[MACE-MPA-0 (machine-learned potential)] ZnHfO₃ (space group R3c, No. 161) (remark: doubtful): incompressibility = 187 GPa
[GGA-PBE] ordered SnSe₀.₅Te₀.₅ (space group R3̄m, No. 166): ρ_calc = 6.126 g/cm^3, average nearest-neighbor distance = 3.078 Å, lattice parameter a = 4.402 Å, unit-cell edge length c = 21.51 Å, Sn-site bond length averaged over the 6 nearest neighbours = 3.112 Å
[HSE06@PBE] Mg₂TlInI₈ (space group Cmmm, No. 65): calculated E_g^dir = 1.146 eV
[PET-MAD-S 1.6 (machine-learned potential)] TiPd₄AuZn₂ (space group R3̄m, No. 166): V/N = 15.1 Å3/atom
[GGA-PBEsol] Mn₃Fe₂Ni (space group Pmm2, No. 25) (remark: doubtful): formation enthalpy = -0.02 eV per atom
[HSE03] Cd₄Zn₂S₅Te (space group P3m1, No. 156): calculated E_g^dir = 0.956 eV
[vdW-DF-cx] L11 NiCu (remark: doubtful): electronic density of states near the Fermi level (within about 0.2 eV) = 0.846 states/eV per atom
[r²SCAN] KLaZr₂O₆ (space group Fm3̄m, No. 225): calculated E_g^dir = 3.066 eV
[rev-vdW-DF2] ordered Ga₀.₂₅Al₀.₇₅ (space group C2/m, No. 12), under biaxial strain of +3% in the (001) plane: electronic density of states near the Fermi level (within about 0.2 eV) = 0.401 states/eV per atom
[GGA-PBE] ordered Ta₀.₅Nb₀.₅Co₂ (space group P6̄m2, No. 187): electronic density of states near the Fermi level (within about 0.4 eV) = 1.476 states/eV per atom, DOS spin polarization near E_F = -8.77 %, maximum atom-resolved spin moment = 0.770 Bohr magnetons
[GGA-PBEsol] InN, under biaxial strain of +0.75% in the (101̄0) plane: unit-cell edge length c = 5.759 Å, ρ_calc = 6.846 g/cm^3, average nearest-neighbor distance = 2.161 Å, minimum first-shell coordination distance d_min of In = 2.161 Å, longest In bond length in the first coordination shell = 2.173 Å, lattice strain perpendicular to the (101̄0) planes = -0.683 %; vs experiment: unstrained InN (P63mc): a = 3.53, c = 5.69 Å, density = 6.81 g/cm³ (298 K)
[rev-vdW-DF2] GeBi3SbTe7 (space group P3m1), -1.2% uniaxial strain along [11-20]: average strain perpendicular to the loading direction = 0.392 %
[GGA-PBE] Li₂CoNiO₄ (space group I4̄m2, No. 119): total magnetic moment per atom = 0.10 μ_B/atom
[GGA-PBE] Fe₂AlB₂ MAB phase, under biaxial strain of -1% in the (100) plane: electronic density of states near the Fermi level (within about 0.2 eV) = 0.410 states/eV per atom, DOS spin polarization near E_F = -5.09 %, maximum atom-resolved spin moment = 1.315 Bohr magnetons, strain energy per atom = 2.374 meV/atom, mean in-plane stress (negative in compression) = -4.033 GPa; vs experiment: unstrained Fe2AlB2 (Cmmm): ordered moment = 1.19 μB (powder, for Fe, 2 K, saturation magnetization per Fe atom)
[GGA-PBE] GaTaC₂ (space group P6₃mc, No. 186), with the lattice vectors of GaVC₂ (remark: doubtful): hole effective mass (harmonic mean over directions) = 1.196 m₀
[GGA-PBEsol] Ta₃Nb₄Ru₇ (space group P4mm, No. 99), under biaxial strain of +0.75% in the (001) plane: electronic density of states near the Fermi level (within about 0.4 eV) = 0.939 states/eV per atom